Computed values

a learned potential, at 300 K with vibrations, on a structure that the potential relaxed and DFT didn't gives Hf$_{4}$N$_{4}$Ta (I4/m) a volume at 300 K with vibrations by a learned potential of 12.55 Å³ per atom.
r²SCAN+rVV10 gives K$_{2}$MnS$_{2}$ (Ibam) a bulk modulus of 30 GPa.
In the lab, Au2BaO4 (I41/a) shows a volume of 15.14 Å³/atom (diffraction). HSE06 hybrid DFT gives Au$_{2}$BaO$_{4}$ (I4$_{1}$/a) a volume of 15.3 Å³ per atom.
r2SCAN meta-GGA predicts that the SSc$_{2}$Si (100) surface (I4$_{1}$/amd) has a work function of 4.08 eV.
r2SCAN meta-GGA predicts that the (110) surface of Fe7Ge (Fm-3m) has a surface energy of 2.17 J/m².
r2SCAN meta-GGA predicts that OSc$_{4}$ (Cmm2) has a density of 3.36 g/cm³, an energy above competing phases of 20 meV/atom, a cohesive energy of 5.06 eV/atom and a states at Fermi level of 0.60 per eV per atom.
r2SCAN meta-GGA gives Pb$_{2}$Y (Cmcm) a density of 9.77 g/cm³, an energy above competing phases of -11 meV/atom, a cohesive energy of 3.76 eV/atom and a states at Fermi level of 0.45 per eV per atom.
r²SCAN+U predicts that Ba$_{4}$Cu$_{2}$O$_{7}$ (C2/m) has a volume of 18.2 Å³ per atom.
HSE06+D3 gives Hg2CdTe2Se (Cmc21) an energy of formation of -0.32 eV per atom.
r²SCAN+rVV10 predicts that MgZn3Te4 (I-42m) has a lattice thermal conductivity in its best direction at 300 K by the Boltzmann equation in r2SCAN of 13.15 W/(m K) and a rise in the lattice thermal conductivity in r2SCAN with dispersion forces at 300 K with one isotope of each element of 3.1 %.
r2SCAN meta-GGA gives AgAlO2 (P63/mmc) a lattice thermal conductivity in its best direction at 300 K by the Boltzmann equation in r2SCAN of 44.73 W/(m K).
HSE06 hybrid DFT gives BaMg$_{2}$O$_{3}$ (Immm) an energy of formation of -2.67 eV per atom.
r²SCAN+rVV10 gives the dicalcium stannate (111) surface (Pbam) a surface energy of 1.31 J/m².
DFT (PBEsol) gives Co$_{5}$Rh (Cm) a shear modulus of 117 GPa and a Young's modulus of 302 GPa.
r²SCAN+rVV10 predicts that Ga$_{2}$SiTe (I-42d) has a density of 4.81 g/cm³, an energy above competing phases of 28 meV/atom and a cohesive energy of 3.53 eV/atom.
r2SCAN meta-GGA gives GaLiSe$_{4}$Zn$_{2}$ (I-42m) a shear modulus of 25 GPa and a Young's modulus of 65 GPa.